First-principles data

Within PBE, a (11-20) slab of TaNbC (tantalum niobium carbide) [P3m1] (6.2 Å thick film) is found to have a workfunction of 3.0 eV. A (100) slab of intermetallic FeCo4 [C2/m] (7.1 Å thick film) was studied in PBE, where its workfunction equals 4.2 eV. Experimentally, VSi2 (P6422) has a work function of 4.63 eV (photoemission in ultrahigh vacuum). A (0001) slab of C40 VSi2 (4.2 Å thick film) was studied in PBE, where its workfunction equals 4.3 eV. Within PBEsol, a (110) slab of VPtSi (vanadium platinum silicide) [F-43m] (10.2 Å thick film) (remark: doubtful) is found to have a workfunction of 4.7 eV. As measured, the (0001) surface of Gd (P63/mmc) has a work function of 3.3 eV ((0001) face). Within PBEsol, a (0001) slab of hcp Gd (8.5 Å thick film) is found to have a workfunction of 3.6 eV. When C (graphene, P63/mmc) is measured, the work function is 4.34 eV (monolayer, film). Within LDA, a 2D sheet of C [R-3m] (layer count 1) (remark: doubtful) is found to have a workfunction of 4.5 eV. A (110) slab of zinc blende InBi (19.4 Å thick film) was studied in PBE, where its workfunction equals 4.1 eV. A 2D sheet of NbSnS2Se2 [P2/m] (layer count 1) was studied in LDA, where its workfunction equals 5.8 eV. A (110) slab of intermetallic RhPd [P4/mmm] (11.5 Å thick film) was studied in PBEsol, where its workfunction equals 5.2 eV. Within PBEsol, a (110) slab of intermetallic AgCuNiSn [F-43m] (8.9 Å thick film) is found to have a workfunction of 4.5 eV. When Ge (Fd-3m) is measured, the work function is 4.76 eV. A (0001) slab of hcp Ge [P6_3/mmc] (7.5 Å thick film) was studied in PBEsol, where its workfunction equals 4.4 eV. Within PBEsol, the (100) surface of CGeSi4 [Imm2] (7.2 Å film) is found to have a workfunction of 4.8 eV. A film with its surfaces parallel to the (110) planes of intermetallic PtGa (about 10 Å thick, with magnesium in place of the outermost gallium) was studied in PBE, where its workfunction equals 3.8 eV. Experimentally, Co (hcp, P63/mmc) has a work function of 5.1 eV ((0001) face, 300 K, photoemission). A (0001) slab of dhcp Co (10.1 Å thick film) was studied in PBE, where its workfunction equals 4.9 eV. A 2D sheet of CdI2-type CoO2 (layer count 1) was studied in PBE+D3(BJ), where its workfunction equals 7.6 eV. Within PBEsol, the (010) surface of Sn2Si3CGe4 [Imm2] (7.9 Å film) is found to have a workfunction of 4.7 eV.